First-principles data

revTPSS gives NiFe in Pm-3m (lattice parameters set to FePd values) a net moment of 1.91 μB/atom. Experiment gives unstrained Fe0.5Ni0.5 (alloy, Fm-3m) a saturation moment per atom of 1.56 μB (single crystal, 300 K, disordered, volume magnetization).

PET-OMAD-S (machine-learned potential) predicts that rutile TiO2 in P42/mnm has a volume of 10.3 Å³/atom. In the lab, it shows a volume of 10.39 Å³/atom (300 K, diffraction).